Calculated properties

HSE06 predicts that Sr2YBiO2Te3 (space group Cm) (+2.4% biaxial (001) strain at constant perpendicular cell length) has a theoretical smallest valence-to-conduction band gap at the same k-point of 2.556 eV, a strain energy of 6.812 meV per atom and an average in-plane stress (σ_xx + σ_yy)/2 (tensile > 0) of 1.606 GPa.
HSE06 predicts that AgNCO (space group R3m) has a theoretical smallest valence-to-conduction band gap at the same k-point of 3.395 eV.
HSE06 predicts that Cu2HgSiO4 (space group Pmn21) (-0.75% [010] uniaxial strain) has a theoretical smallest valence-to-conduction band gap at the same k-point of 0.236 eV.
HSE06+D3(BJ) gives ScInSe3 (space group R3m) a theoretical smallest valence-to-conduction band gap at the same k-point of 1.846 eV.
sX-LDA gives Te (space group R-3) a theoretical smallest valence-to-conduction band gap at the same k-point of 1.216 eV. Measurements on Te (hexagonal, P3121) find a band gap of 0.33 eV.
LDA (VWN) predicts that Ag2AlInO4 (space group P2/m) has a theoretical smallest valence-to-conduction band gap at the same k-point of 0.898 eV.
HSE06 gives RbSc5Te4Se4 (space group Cm) ((001) plane strained biaxially by +2.4%) a theoretical smallest valence-to-conduction band gap at the same k-point of 1.663 eV.
N12-SX gives Y2TaN3O (space group Immm) (under 15 GPa) a theoretical smallest valence-to-conduction band gap at the same k-point of 1.183 eV.
HSE06 gives Be2HgZn2Se5 (space group R3m) (-0.75% [11-20] uniaxial strain) a theoretical smallest valence-to-conduction band gap at the same k-point of 1.507 eV.
M06-SX predicts that γ-CsPbI3 (space group Pnma) ((001) plane strained biaxially by +0.75%) has a theoretical smallest valence-to-conduction band gap at the same k-point of 3.526 eV.
PBEsol gives MgZnO2 (space group R-3m) a theoretical smallest valence-to-conduction band gap at the same k-point of 2.880 eV. Experiment gives MgZnO2 (alloy, P63mc) a band gap of 4.5 eV (film).
WC gives InAt (space group Fm-3m) a theoretical smallest valence-to-conduction band gap at the same k-point of 0.250 eV.
r²SCANh predicts that KInBiH (space group P3m1) has a theoretical smallest valence-to-conduction band gap at the same k-point of 0.770 eV.
HSE06 predicts that Mg2LaTaO6 (space group R-3) (under 10 GPa) has a theoretical smallest valence-to-conduction band gap at the same k-point of 6.027 eV and a median optical transition energy of 10.66 eV.
AM05 gives Hf3Si3N8 (space group R3) a theoretical smallest valence-to-conduction band gap at the same k-point of 2.734 eV.
TASK predicts that Cu3N (space group Pm-3m) has a theoretical smallest valence-to-conduction band gap at the same k-point of 0.837 eV. When Cu3N (cubic anti-ReO3, Pm-3m) is measured, the smallest direct gap is 1.68 eV (film, 300 K, FTIR transmission and reflection).
HSE06 gives PdGeS2Se (space group C2/m) a theoretical smallest valence-to-conduction band gap at the same k-point of 2.274 eV.
M05-2X gives MgAgInTe3 (space group Cm) a theoretical smallest valence-to-conduction band gap at the same k-point of 3.672 eV.
HSE06 gives ZrHfSnSe6 (space group P3m1) (on the lattice of ZrTiSnSe6) a theoretical smallest valence-to-conduction band gap at the same k-point of 1.549 eV.
GW (G0W0 from HSE06) gives POF (space group P21) a theoretical smallest valence-to-conduction band gap at the same k-point of 7.398 eV.
rVV10 predicts that C4MnNS5 (space group C2/c) has a theoretical smallest valence-to-conduction band gap at the same k-point of 1.280 eV.
HSE06+D3(BJ) gives C12H10Cl2ZnN2O4 (space group P-1) (on the lattice of C12H10Cl2HgN2O4) a theoretical smallest valence-to-conduction band gap at the same k-point of 4.084 eV and a direction-averaged hole mass m_h (harmonic mean) of 3.325 m₀.
vdW-DF2 predicts that ordered BaN3I0.5Br0.5 (space group Pm) has a theoretical smallest valence-to-conduction band gap at the same k-point of 3.396 eV.
PBEsol+D3 predicts that GaAl4N5 (space group I-4) (+3% uniaxial strain along [110]) has a theoretical smallest valence-to-conduction band gap at the same k-point of 3.408 eV.
DD-r²SCANH gives hexagonal La2O3 (space group P-3m1) (under +4.5% shear between [1-100] and [0001]) a theoretical smallest valence-to-conduction band gap at the same k-point of 6.169 eV. When La2O3 (C-form, Ia-3) is measured, the optical gap is 5.6 eV (film, onset of strong absorption, UV absorption edge).
TASK predicts that ordered Rb0.5K0.5CO (space group Cmcm) (under uniaxial strain of +3% in the [010] direction, other dimensions fixed) has a theoretical smallest valence-to-conduction band gap at the same k-point of 4.881 eV.
rev-vdW-DF2 gives HfZr2S5Te (space group P1) ((001) plane strained biaxially by +1%) a theoretical smallest valence-to-conduction band gap at the same k-point of 1.062 eV.
LDA gives an atomically thin sheet of ordered SnSe0.75Te0.25 (biaxially strained in plane by +0.75%) a theoretical smallest valence-to-conduction band gap at the same k-point of 1.032 eV.
HSE06 predicts that NaAgBaFeV2O8 (space group P3m1) (remark: doubtful: a missing or small moment may come from starting with too little spin, or none) has a theoretical smallest valence-to-conduction band gap at the same k-point of 3.189 eV.
DSH gives SrZnO2 (space group R-3m) (-2% biaxial strain in the (10-10) plane) a theoretical smallest valence-to-conduction band gap at the same k-point of 5.909 eV. Experimentally, SrZnO2 (Pnma) has a band gap of 3.95 eV (nanostructure, optical absorption edge).
LDA predicts that rutile SnO2 (space group P42/mnm) has a theoretical smallest valence-to-conduction band gap at the same k-point of 0.910 eV. Measurements on it find a band gap of 3.5 eV (n-type electrode).
v2-sregTM gives ordered Cs0.5K0.5AuCl4 (space group C2) a theoretical smallest valence-to-conduction band gap at the same k-point of 2.238 eV.